Task: estimate the WC result for wurtzite ZnO [P63mc] (-0.8% biaxial strain in the (0001) plane).
Answer: cell volume per atom 11.8 Å3/atom
Experimentally, unstrained ZnO (P63mc) has a volume of 11.90 Å³/atom (293 K, diffraction).

Task: estimate the LDA result for zinc-blende AlSb.
Answer: cell volume per atom 28.4 Å3/atom
Experimentally, it has a volume of 28.86 Å³/atom (diffraction).